Calculated properties

DFT-HSE06 gives cubic Rb2S a theoretical smallest direct gap of 3.457 eV.

DFT-PBE gives Hf2Pd (I4/mmm) an electronic density of states near the Fermi level (within about 0.2 eV) of 0.626 states/eV per atom and a ⟨vF⟩ of 4.657 10⁵ m/s.

DFT-PBE gives HfWC2 (P-3m1) (on the lattice of HfTaC2) an electronic density of states near the Fermi level (within about 0.2 eV) of 0.413 states/eV per atom and a ⟨vF⟩ of 3.763 10⁵ m/s.

HSE06@PBE predicts that delafossite AgInO2 (R-3m, No. 166) (external pressure of 8 GPa) has a theoretical smallest direct gap of 2.752 eV. Experimentally, AgInO2 (3-layer polytype, R-3m) at ambient pressure has a smallest direct gap of 3.0 eV (powder, diffuse reflectance).